First-principles data

When TlSbF6 in R-3m, rhombohedral (shear strain of +3% between the [1-100] and [11-20] directions) is calculated with DD-RSH-CAM, the theoretical lowest direct band-gap energy E_dir is 8.140 eV.
We ran PBEsol on Rb2NaLiTe2 in P-4m2, tetragonal (fixed Cs2NaLiTe2 cell) and found that its average nearest-neighbor distance ⟨dNN⟩ is 3.315 Å and its ⟨d⟩ from the Rb site to its 9 NNs is 3.813 Å.
We ran MACE-MPA-0+D3(BJ) (machine-learned potential) on Ca2C4N4Se3S in P1 and found that its θD^el is 265.2 K.
We ran HSE06 on Mg2ZnGa5 in Cmmm, orthorhombic and found that its lowest q = 0 optical phonon frequency ν_opt (minus sign if imaginary) is 22.80 cm^-1.
When CaSc2O4 in Cmcm, orthorhombic is calculated with evGW0@PBEsol, the theoretical VBM–CBM gap is 5.31 eV.
We ran SCAN+rVV10 on LaTi2SnC in P4/mmm, tetragonal and found that its spin polarisation near the Fermi level is 38.22 % and its highest spin moment of any atom is 0.903 μB.
When CsKRb3F5 in Cm, monoclinic is calculated with PBEsol, the highest Γ-point phonon frequency of the simulation cell is 235.1 cm^-1 and the energy relative to the composition-weighted average of CsRb4F5 and CsK4F5 in their C2/m forms is 2.083 meV per atom.
We ran PET-MAD-S 1.6 (machine-learned potential) on Ag2Cu3In in P-62m and found that its Voigt–Reuss–Hill shear modulus is 31.89 GPa, its Young's modulus (Voigt–Reuss–Hill average) is 86.81 GPa, its elastic stiffness c11 is 140.6 GPa, its elastic stiffness c12 is 94.70 GPa, its elastic stiffness c13 is 72.71 GPa and its elastic stiffness c33 is 177.1 GPa.
We ran HSE06 on Ag2ZnSiS2Se2 in Fmm2, orthorhombic (fixed Ag2ZnGeS2Se2 cell) and found that its theoretical lowest direct band-gap energy E_dir is 1.683 eV.
We ran MACE-MPA-0 (machine-learned potential) on Cd2Zn3O5 in I-4m2, tetragonal and found that its average volume per atom is 14.1 Å3/atom.
When NbMoCu in P4/nmm, tetragonal is calculated with PET-OMat-S (machine-learned potential) (remark: without LO-TO splitting), the highest optical phonon frequency at Γ is 237 cm^-1.
When TlFeB2O6 in R-3 is calculated with PET-OMat-S (machine-learned potential) (remark: not the ground state; without LO-TO splitting), the highest optical phonon frequency at Γ is 1178 cm^-1.
As measured, unstrained Cu2Sn0.5Si0.5S3 (alloy, Cc) has a band gap of 1.4 eV. We ran LDA on Cu4SnSiS6 in Cm, monoclinic ((001) plane strained biaxially by -2.4%) and found that its theoretical VBM–CBM gap is 0.29 eV.
We ran r2SCAN on Ca2CN2Cl2 in C2/m, monoclinic (remark: doubtful) and found that its direction-averaged hole mass mh (harmonic mean) is 1.731 m₀.
We ran HSE12 on In4GeS3 in I4/mmm, tetragonal and found that its average volume per atom is 22.0 Å3/atom.
When BaGeF6 in R-3 is calculated with PBEsol (remark: doubtful), the lowest q = 0 optical phonon frequency ν_opt (minus sign if imaginary) is 83.82 cm^-1.